HSE06 run on M-O4TaY in C2/c, #15, (110)-oriented surface, film thickness 9.5 Å finished: calculated E_gap = 5.19 eV [measured: bulk O4TaY (C2/c): band gap = 5.0 eV (transmittance)]
HSE06 run on zirconium nickel germanide ZrNiGe in Pnma, #62, (100)-oriented surface, film thickness 6.5 Å finished: calculated E_gap = 0.00 eV
PBEsol run on potassium copper niobium selenide K2CuNbSe4 in Fddd, #70, (010)-oriented surface, film thickness 16.7 Å finished: calculated E_gap = 1.05 eV
HISS+SOC run on cesium lead bromide CsPbBr3 in Cmcm, #63 finished: calculated E_gap = 3.08 eV
TASK run on MgHgS2 in Pna21 finished: calculated E_gap = 2.65 eV
r²SCAN run on NbAu4, (0001) film, about 12 Å thick ({111} on the underlying cubic axes), with Hg for the outermost Au finished: calculated E_gap = 0.00 eV
HSE06 run on scandium copper oxide ScCuO2, slab model of the (11-20) surface, around 10 angstroms thick, outermost scandium swapped out for yttrium finished: calculated E_gap = 2.77 eV
HSE06 run on Zr3Ir2PdAl3, (10-10) film, about 12 Å thick (on the ordered crystal's own axes) finished: calculated E_gap = 0.00 eV
HSEsol run on BiSiTe3 in P-31m, #162 finished: calculated E_gap = 1.24 eV [measured: BiSiTe3 (R-3): band gap = 0.25 eV (infrared absorption edge)]
DD-PBE0 run on C3N4Si in Pm, #6 finished: calculated E_gap = 2.77 eV
vdW-DF2 run on lanthanum rhodium germanide LaRhGe2 in Cmcm, #63 finished: calculated E_gap = 0.00 eV
HSE06 run on HfZrMoZn intermetallic in F-43m, #216, (110)-oriented surface, film thickness 4.7 Å finished: calculated E_gap = 0.00 eV
PBEsol+SOC run on cerium sulfide Ce2S3, slab model of the (001) surface, ~8 Å thick finished: calculated E_gap = 0.00 eV
GAM run on barium nickel gold phosphide BaNiAuP in P4/nmm, #129, (101)-oriented surface, film thickness 3.7 Å finished: calculated E_gap = 0.25 eV
HSE06 run on MoPtPdNi intermetallic in P4mm, #99 finished: calculated E_gap = 0.00 eV
HSE06 run on MgScPd4Sn2 in R-3m finished: calculated E_gap = 0.00 eV
HSE06 run on La2Zr3Zn2 intermetallic in R3m, #160, (11-20)-oriented surface, film thickness 10.2 Å finished: calculated E_gap = 0.00 eV
HSE12s run on lanthanum palladium silicide LaPdSi in P6_3/mmc, #194, (11-20)-oriented surface, film thickness 6.3 Å finished: calculated E_gap = 0.00 eV
HSE06 run on Mo2SeTe3 in C2/m, #12, two-dimensional crystal, layer count 2 finished: calculated E_gap = 1.47 eV
HSE06 run on BrSbSr2 in I4_1/amd, #141, (101)-oriented surface, film thickness 17.5 Å finished: calculated E_gap = 1.78 eV
GAM run on RuZn3 intermetallic in I4/mmm, #139 finished: calculated E_gap = 0.00 eV
WC run on LiTaCoGa intermetallic in F-43m, #216 finished: calculated E_gap = 1.06 eV
HSEsol run on Mg2Sc3Ni2, (110) film, about 11 Å thick (on the ordered crystal's own axes), with In for the outermost Mg finished: calculated E_gap = 0.00 eV
r²SCAN run on Y2ScZn intermetallic in P4mm, #99, (110)-oriented surface, film thickness 4.8 Å finished: calculated E_gap = 0.00 eV
r²SCAN run on NiCu2Al in I4/mmm, (100) surface, 7.0 Å film finished: calculated E_gap = 0.00 eV
LDA run on titanium vanadium tin sulfide Ti2VSn2S10 in C2/m, #12 finished: calculated E_gap = 0.00 eV
HISS run on vanadium cadmium chloride V2CdCl6 in C2/m, #12, two-dimensional crystal, layer count 2 (remark: not the ground state) finished: calculated E_gap = 4.54 eV
WC run on lead tin telluride Pb5SnTe6 in C2/m, #12, (010)-oriented surface, film thickness 20.4 Å finished: calculated E_gap = 0.44 eV
PBEsol run on HfZrSn intermetallic in P4/nmm, #129, (100)-oriented surface, film thickness 10.2 Å finished: calculated E_gap = 0.00 eV
r²SCAN run on CoPd3Ni3 intermetallic in R3m, #160 finished: calculated E_gap = 0.00 eV
PBEsol run on SrPtAl2Si in Fmm2 finished: calculated E_gap = 0.00 eV
r²SCAN run on Ti2VSn intermetallic, slab model of the (110) surface, ~12 Å thick, indexed on the ordered crystal's axes, outermost Sn replaced by Pb finished: calculated E_gap = 0.00 eV